| Crystal | Space group | experimental value | Theory | Result |
|---|---|---|---|---|
| Br<sub>4</sub>CuGa | No. 82 | - | r²SCAN | volumetric mass density 4.21 g/cm^3; energy relative to the most stable decomposition products -39 meV/atom; E<sub>coh</sub> per atom 2.79 eV per atom |
| ClP<sub>8</sub> | No. 12 | - | r2SCAN+rVV10 | computed bandgap 0.80 eV |
| Al<sub>2</sub>Se<sub>4</sub>Zn | No. 6 | Al2Se4Zn (I-4): band gap = 3.52 eV (13 K, optical energy gap) | HSE | computed bandgap 2.06 eV |
| B<sub>6</sub>TaW | No. 194 | - | r²SCAN | enthalpy of formation -0.39 eV per atom |
| FNSi | No. 198 | - | r²SCAN | volume per atom 9.9 A^3/atom |
| Na2AgSb | Cmcm | - | r2SCAN+rVV10 | bulk modulus K 28 GPa |
| NaPt6Zn4In | Cmmm | - | r²SCAN | magnetic moment per atom 0.00 μB per atom |
| AcOsO4 | Cmc21 | - | r²SCAN | volume per atom 13.7 A^3/atom |
| F<sub>6</sub>Li<sub>3</sub>Lu | No. 31 | - | r²SCAN | volumetric mass density 5.10 g/cm^3; E<sub>coh</sub> per atom 5.06 eV per atom |
| Bi<sub>2</sub>FNO | No. 62 | - | r2SCAN+D4 | enthalpy of formation -0.97 eV per atom |
| Lu<sub>2</sub>Pd<sub>2</sub>Sn | No. 127 | - | r²SCAN | bulk modulus K 104 GPa |
| LiNi2TeO6 | P1 | - | r²SCAN | computed minimum direct band gap 0.73 eV |